[r2SCAN+rVV10] tetragonal TlS (space group I4/mcm): min. optical phonon freq. (Γ point) = 12 cm-1, max. Gamma-point phonon frequency (incl. LO/TO splitting) = 304 cm-1
[DFT-r2SCAN] SrCd2Ge2 (space group I4/mmm, tetragonal): solar absorption efficiency of a flat surface = 49 %, quasi-static Q_LSPR (−ε_1/ε_2) at 633 nm = 0.00, reflectivity at 633 nm = 50 %, T_vis (daylight, 10 nm thick film) = 25 %
[DFT-HSE06] CuZn2GaTe4 (space group P-42m): atomic volume = 28.3 Å³ per atom
[r2SCAN+rVV10] BaNb2Te4 (space group Pmm2, orthorhombic): crystal density = 6.42 g cm⁻³, formation energy with respect to competing phases = 145 meV/atom, cohesive energy of the solid = 4.54 eV atom⁻¹
[r2SCAN+rVV10] PtWO4 (space group Cmm2, orthorhombic): crystal density = 8.81 g cm⁻³, cohesive energy of the solid = 5.80 eV atom⁻¹
[DFT-HSE06] delafossite-type CuNbN2: computed energy band gap = 1.16 eV [expt.: optical gap = 1.3 eV (optical absorption onset)]
[DFT-r2SCAN] ZrBeAs (space group P4/nmm): heat of formation = -0.49 eV atom⁻¹
[derived from perturbation theory for the dielectric response (r2SCAN)] ZrNBr (zirconium nitride bromide) (space group P4/nmm, tetragonal): highest principal index of refraction = 2.61, largest principal Born effective charge of Zr = 6.42 e
[DFT-r2SCAN] BaW2TeO9 (space group P21): total magnetic moment per atom = 0.00 μ_B/atom
[DFT-r2SCAN] LiAlTe2 (lithium aluminum telluride) (space group Pna2_1, orthorhombic): total magnetic moment per atom = 0.00 μ_B/atom
[r2SCAN+rVV10] Cs2Si2Te5 (space group C2/c, monoclinic): crystal density = 4.31 g cm⁻³, formation energy with respect to competing phases = -6 meV/atom, cohesive energy of the solid = 3.26 eV atom⁻¹
[DFT-r2SCAN] Pt3Tl2Pb (space group P6/mmm, hexagonal): heat of formation = -0.10 eV atom⁻¹
[at 1064 nm, r2SCAN carried to HSE06's gap by Miller's rule] Li5Ti3Ge2B5O20 (space group C2), wavelength: 1064: largest effective nonlinear optical coefficient d_eff under phase matching at 1064 nm = 0.00 pm/V, phase-matched figure of merit d_eff²/n³ at 1064 nm = 0.00 pm²/V², Kurtz–Perry effective NLO coefficient d_KP at a fundamental wavelength of 1064 nm = 3.31 pm/V, max. d_SHG (all polarizations parallel, λ = 1064 nm) = 4.53 pm/V
[a calculation of effective masses (r2SCAN on HSE06+D3's structure, without spin-orbit coupling)] In2ZrS4Cl2 (space group P-3m1, trigonal): largest principal effective mass of holes = 1.89 m_0, energy separation between the highest and second-highest valence bands at the VBM k-point = 0.36 eV, smallest vertical gap to the next band up among states near the conduction band edge = 1.18 eV, smallest energy separation to the next band among states near the valence band maximum = 0.00 eV, energy of the lowest opposite-spin conduction state above the conduction band minimum = 0.00 eV, splitting between the spin-up and spin-down valence band maxima = 0.00 eV
[DFT-r2SCAN] Ti2TaC3 (space group Immm, orthorhombic): heat of formation = -0.95 eV atom⁻¹
[r2SCAN+rVV10] SiI2 (space group P-3m1): crystal density = 4.58 g cm⁻³, formation energy with respect to competing phases = 310 meV/atom, cohesive energy of the solid = 2.61 eV atom⁻¹